DFT results

MoSn2S6 (C2/m), -3.6% biaxial strain in the (001) plane | LDA (remark: doubtful: the run may have ended in a false, metastable or unconverged electronic or spin state) | magnetic moment per atom 0.02 μ_B/atom
trigonal EuZn2Sb2 (P-3m1), at 6 GPa | PBE | magnetic moment per atom 1.39 μ_B/atom [experiment: EuZn2Sb2 (trigonal CaAl2Si2-type, P-3m1) at ambient pressure: saturation moment per atom = 1.44 μB (single crystal, in a saturating field, 2 K, SQUID magnetometry)]
NbW2ReS8 (P3m1) | PBE+D3(BJ) (remark: doubtful) | magnetic moment per atom 0.04 μ_B/atom
LuNiZn (Pnma) | PBE | magnetic moment per atom 0.00 μ_B/atom
monoclinic BaCoGe2O6 (C2/c) | r2SCAN | magnetic moment per atom 0.00 μ_B/atom
H2PbCr2As2O10 (C2/m) | r2SCAN | magnetic moment per atom 0.35 μ_B/atom
trigonal Ir3Co7 (P3m1) | r2SCAN+rVV10 | magnetic moment per atom 1.38 μ_B/atom
rhombohedral CsMnCl3 (R-3m) | WC (remark: not the ground state) | magnetic moment per atom 1.00 μ_B/atom
Cs2NaCr3F12 (R-3m) | PBE+U | magnetic moment per atom 0.50 μ_B/atom
cubic Ni (Fm-3m) | vdW-DF-cx | magnetic moment per atom 0.61 μ_B/atom [experiment: saturation moment per atom = 0.6 μB (bulk)]
orthorhombic Sr3Ni2O5 (Immm), +2.4% biaxial strain in the (100) plane, other dimensions held | PBE | magnetic moment per atom 0.08 μ_B/atom
VFeCl6, sheet, on the lattice of VFeBr6 | PBEsol | magnetic moment per atom 0.38 μ_B/atom
monoclinic MgZnFe2F10 (C2) | WC (remark: not the ground state) | magnetic moment per atom 0.71 μ_B/atom
VNiSi (F-43m), +4.5% biaxial strain in the (111) plane, other dimensions held | LDA | magnetic moment per atom 0.32 μ_B/atom
cubic YNi3 (Pm-3m) | PBEsol | magnetic moment per atom 0.11 μ_B/atom [experiment: YNi3 (R-3m): saturation moment per atom = 0.04 μB]
orthorhombic Sr2MnGaO5 (Ima2) | PBE+U | magnetic moment per atom 0.44 μ_B/atom
cubic MnFePd6 (Fm-3m) | PBEsol | magnetic moment per atom 1.12 μ_B/atom
ReLi2Cl6 (R-3) | PBEsol (remark: not the ground state) | magnetic moment per atom 0.33 μ_B/atom
hexagonal CsCoCl3 (P63/mmc), spins ferromagnetic | r2SCAN+rVV10 | magnetic moment per atom 0.60 μ_B/atom
CoPd3 (P63/mmc), on the lattice of CoNi3 | r2SCAN | magnetic moment per atom 0.77 μ_B/atom [experiment: unstrained CoPd3 (alloy, Fm-3m): saturation moment per atom = 0.85 μB (magnetic induction)]
LaFeO3 (Pm-3m) | PW91 | magnetic moment per atom 0.59 μ_B/atom [experiment: LaFeO3 (orthorhombic perovskite, Pnma): saturation moment per atom = 0.0088 μB (single crystal, in a saturating field, weak ferromagnetic moment of canted antiferromagnet, bulk)]
orthorhombic Fe5Hg3Ge2 (Cmcm) | PBE | magnetic moment per atom 1.16 μ_B/atom
hexagonal Zr3PtNi2Ga3 (P-62c) | PBE | magnetic moment per atom 0.00 μ_B/atom
monoclinic MnCl2 (C2/m), +2% uniaxial strain along [100] | rev-vdW-DF2 | magnetic moment per atom 0.00 μ_B/atom